{"formula": "chalcopyrite-type CuN2P", "case": "+2.4% uniaxial strain along [001]", "xc": "DFT (PBEsol)", "theoretical lowest direct bandgap [eV]": 2.084}
{"formula": "trigonal Al3NP2", "sg": "P3m1", "case": "at 5 GPa", "xc": "optB88-vdW", "theoretical lowest direct bandgap [eV]": 0.244}
{"formula": "rhombohedral Al2B4N5P", "sg": "R3", "xc": "r2SCAN meta-GGA", "theoretical lowest direct bandgap [eV]": 4.109}
{"formula": "chalcopyrite As2GeZn", "sg": "I-42d", "xc": "TASK", "theoretical lowest direct bandgap [eV]": 1.084, "lab value": "band gap 1.15 eV"}
{"formula": "thortveitite (O7Sc2Si2)", "sg": "C2/m", "xc": "evGW0@PBEsol", "theoretical lowest direct bandgap [eV]": 8.002}
{"formula": "orthorhombic Al2As3Ga", "sg": "C222_1", "case": "on the lattice of GaAl2P3", "xc": "CAM-B3LYP", "theoretical lowest direct bandgap [eV]": 4.554}
{"formula": "monoclinic Cs2MoO2S2", "sg": "C2/c", "case": "-3.6% biaxial strain in the (001) plane, other dimensions held", "xc": "r²SCAN+D3(BJ)", "theoretical lowest direct bandgap [eV]": 2.655}
{"formula": "trigonal I6LiRbTe", "sg": "P312", "xc": "HSE06 hybrid DFT", "theoretical lowest direct bandgap [eV]": 2.746, "hole effective mass m_h* harmonically averaged over directions [m₀]": 6.426}
{"formula": "LiHgBiF6", "sg": "P3", "case": "+1% uniaxial strain along [0001]", "xc": "HSE06 hybrid DFT", "theoretical lowest direct bandgap [eV]": 5.502}
{"formula": "HfSiO4", "sg": "I41/amd", "case": "at 15 GPa", "xc": "r2SCAN meta-GGA", "theoretical lowest direct bandgap [eV]": 6.780}
{"formula": "CdSnO3", "sg": "R3c", "xc": "r2SCAN meta-GGA", "theoretical lowest direct bandgap [eV]": 1.496, "lab value": "CdSnO3 (Pnma): optical gap 3.0 eV (at an unstated temperature)"}
{"formula": "monoclinic CdCu2GeSe2Te2", "sg": "C2", "xc": "HSE06 hybrid DFT", "theoretical lowest direct bandgap [eV]": 0.745, "hole effective mass m_h* harmonically averaged over directions [m₀]": 0.208}